First-principles data

Within Stillinger-Weber (force field), Hg₂Cd₂SSeTe₂ in No. 35 is found to have a volume of 29.9 Å³ per atom.

Within PBEsol, Ba₂CN₂Br₂ in No. 12 is found to have a shear modulus (Hill average) of 11.03 GPa, a Young's modulus (Hill average) of 30.06 GPa, a Poisson's ratio (Hill average) of 0.363, a longitudinal speed of sound in a polycrystal of 3.423 km/s and a transverse speed of sound in a polycrystal of 1.589 km/s.

Within r2SCAN, Fe₂Pb₂OS₂F₂ in No. 139 (-1% biaxial strain in the (001) plane) is found to have a magnetic moment of 0.89 μB per atom.

AuBa₂P in No. 160 was studied in HSE06, where its theoretical smallest direct gap equals 1.355 eV.

Within PET-OMat-S (machine-learned potential), LaKS₂ in No. 166 (+1.5% uniaxial strain along [1-100]) is found to have a volume of 29.7 Å³ per atom. As measured, unstrained LaKS2 (R-3m) has a volume of 28.79 Å³/atom (300 K, diffraction).

Ru3Ge2 in P-3m1 was studied in WC, where its density of states within about 0.2 eV of the Fermi level equals 1.215 states/eV per atom.

β-GaSe in P63/mmc (started as P63/mmc) was studied in SCAN+rVV10, where its theoretical smallest direct gap equals 1.351 eV. In experiments on GaSe (P63/mmc), the smallest direct gap is 1.97 eV (powder, diffuse reflectance).

beta-Ga₂O₃ (+2.4% biaxial strain in the (100) plane, other dimensions held) was studied in r2SCAN, where its lowest optical phonon at the zone centre (negative if imaginary) equals 107.1 cm⁻¹, its mean electronic relative permittivity equals 3.873 and its long-wavelength refractive index (mean over directions) equals 1.968. When unstrained Ga2O3 (C2/m) is measured, the refractive index is 1.93. When unstrained Ga2O3 (β, C2/m) is measured, the electronic permittivity is 3.57.

Within LAK, ScBN₂ in No. 160 is found to have a hole mass (harmonic mean over directions) of 0.646 m_e.

Within PET-OMat-S (machine-learned potential), Y₃As₂Bi in No. 164 (+0.8% biaxial strain in the (0001) plane) (remark: without LO-TO splitting) is found to have a highest zone-center phonon of 184 cm⁻¹.

BaAgSbSe3 in P21/m was studied in PBEsol, where its volume equals 27.1 Å³ per atom.

delafossite PdCoO2 in R-3m was studied in HSE12s, where its lowest optical phonon at the zone centre (negative if imaginary) equals 176.9 cm⁻¹.

orthorhombic PtSi (+1.5% biaxial strain in the (100) plane) was studied in SevenNet-l3i5 (machine-learned potential) (remark: without LO-TO splitting), where its highest zone-center phonon equals 362 cm⁻¹.

Within LDA, SrSnSe2 in R-3m is found to have a hole mass (harmonic mean over directions) of 0.271 m_e, a shear modulus (Hill average) of 29.25 GPa, a Young's modulus (Hill average) of 74.35 GPa, an elastic constant C11 of 88.52 GPa and an elastic constant C12 of 27.26 GPa.

TaRb₂SBr₅ in No. 107 was studied in rev-vdW-DF2, where its theoretical smallest direct gap equals 1.583 eV.

MnNi7 in Fm-3m (-1.5% biaxial strain in the (001) plane) was studied in r²SCAN+rVV10, where its theoretical band gap equals 0.00 eV.

Within r2SCAN, PbSnGe₂Si₈ in No. 1 (+2.4% biaxial strain in the (010) plane, other dimensions held) is found to have a lowest optical phonon at the zone centre (negative if imaginary) of 63.84 cm⁻¹.

PbZnSb₂ in No. 122 was studied in PBEsol, where its density of states within about 0.4 eV of the Fermi level equals 0.202 states/eV per atom and its highest zone-centre vibration of the computed cell equals 199.4 cm⁻¹.

SnZnCa in No. 186 (at 1 GPa) was studied in PBEsol, where its volume equals 22.4 Å³ per atom. As measured, SnZnCa (P63mc) at ambient pressure has a volume of 23.86 Å³/atom (diffraction).

Within MACE-MPA-0+D3(BJ) (machine-learned potential), Sn2Pb4SiO8 in I-4m2 is found to have a volume of 19.6 Å³ per atom.

Cd₄Mg₂TeSSe₄ in No. 12 was studied in PET-MAD-S 1.6 (machine-learned potential) (remark: without LO-TO splitting), where its highest zone-center phonon equals 230 cm⁻¹.

In5GaAsPSb4 in Cm was studied in r²SCAN+rVV10, where its volume equals 30.8 Å³ per atom.

Within r2SCAN, KYS2 in R-3m (+1% biaxial strain in the (11-20) plane) is found to have a volume of 26.3 Å³ per atom. When unstrained KYS2 (R-3m) is measured, the volume is 25.54 Å³/atom (293 K, diffraction).

Within PBEsol, Au₈CuCo in No. 65 (remark: not the ground state; without LO-TO splitting) is found to have a highest zone-center phonon of 209 cm⁻¹.

Within optB86b-vdW, NiLaCa₂Ba in No. 123 is found to have a volume of 35.8 Å³ per atom.

Within MACE-MPA-0 (machine-learned potential), MoTiW₂Si₄ in No. 6 (remark: without LO-TO splitting) is found to have a highest zone-center phonon of 400 cm⁻¹.

PtMgO₃ in No. 63 was studied in PBEsol, where its static dielectric constant equals 20.1.

Within mBEEF, MgSbS₂Br in No. 12 is found to have a formation energy of -0.98 eV per atom.

Within AM05, magnetite (Fe3O4) in Fd-3m (at 20 GPa) (remark: doubtful: the run may have ended in a false, metastable or unconverged electronic or spin state) is found to have a largest spin moment on one atom of 3.218 μB. In the lab, Fe3O4 (Fd-3m) at ambient pressure shows an ordered moment of 3.82 μB (for Fe, A site, polarized neutron diffraction).

Zn₂SSe in No. 122 was studied in LDA, where its theoretical band gap equals 1.81 eV.

PtRuMoTa in No. 47 was studied in PBEsol, where its transverse speed of sound in a polycrystal equals 2.970 km/s and its elastic Debye temperature equals 399.2 K.

AlGaMgSe₂Te₂ in No. 1 was studied in r2SCAN, where its mean electronic relative permittivity equals 6.230 and its long-wavelength refractive index (mean over directions) equals 2.496.